DFT results

Calculations on MgHfIrZn (F-43m) with rVV10 yield a volume of 17.1 Å3/atom.

Calculations on AlGa2ZnCa (I-4m2) (+1.5% biaxial strain in the (001) plane) with r2SCAN yield a volume of 19.5 Å3/atom.

Calculations on Mo2HfN2 (Immm) with HISS+SOC yield a volume of 11.7 Å3/atom.

With PBEsol, we obtain for GaNaAs (C2/m) (at 6 GPa) a volume of 20.2 Å3/atom.

With r²SCAN+SOC, we obtain for TlAgS2 (P-4m2) a volume of 25.5 Å3/atom.

Calculations on CO (P213) with rVV10 yield a volume of 20.0 Å3/atom.

With PET-OMAD-S (machine-learned potential), we obtain for α-AlF3 (R-3c) a volume of 11.2 Å3/atom. In experiments on it, the volume is 10.90 Å³/atom (diffraction).

With r2SCAN, we obtain for MoSiB4 (Immm) a volume of 8.7 Å3/atom.

Calculations on ZnPd2Pt2 (Immm) with HSE06 yield a volume of 14.8 Å3/atom.

With r2SCAN, we obtain for CdO (I4/m) (+3.6% uniaxial strain along [100]) a volume of 19.3 Å3/atom. In the lab, unstrained CdO (Fm-3m) shows a volume of 12.94 Å³/atom (diffraction).

Calculations on LuCoIrGe2 (I-4m2) (+0.75% biaxial strain in the (001) plane) with r²SCAN+SOC yield a volume of 16.3 Å3/atom.

With MACE-MPA-0 (machine-learned potential), we obtain for RhBaGe3 (I4mm) a volume of 21.9 Å3/atom.

Calculations on YW2B6 (P6/mmm) with optB86b-vdW yield a volume of 9.6 Å3/atom.

With mBEEF, we obtain for BeHgGeTe4 (I-4) a volume of 30.7 Å3/atom.

With PBEsol, we obtain for InGaAl2P4 (P-42m) (+0.8% uniaxial strain along [001]) a volume of 21.6 Å3/atom.

Calculations on CoHf2N (Cmcm) (-2.4% uniaxial strain along [010]) with HSEsol yield a volume of 13.3 Å3/atom.

Calculations on wurtzite ZnO (P63mc) (+1.6% biaxial strain in the (11-20) plane) with r2SCAN yield a volume of 12.1 Å3/atom. Experiment gives unstrained ZnO (P63mc) a volume of 11.90 Å³/atom (293 K, diffraction).

Calculations on InAgAu4 (C2/m) (-0.8% uniaxial strain along [001]) with HSE06 yield a volume of 18.1 Å3/atom.

With mBEEF, we obtain for LiSrZnF6 (P312) a volume of 13.6 Å3/atom.

Calculations on Ga2Al2N3As (P3m1) with PBEsol yield a volume of 13.4 Å3/atom.

Calculations on CdZnS2 (P-4m2) with Stillinger-Weber (force field) yield a volume of 22.2 Å3/atom.

Calculations on Pb4SnS3Se2 (Imm2) (-1% biaxial strain in the (100) plane) with HSE06 yield a volume of 27.0 Å3/atom.

With r²SCAN-L, we obtain for PdLaSi (P-6m2) (-2.4% uniaxial strain along [1-100]) a volume of 22.4 Å3/atom.

With HSE06, we obtain for BaHSBr (P63mc) a volume of 30.2 Å3/atom.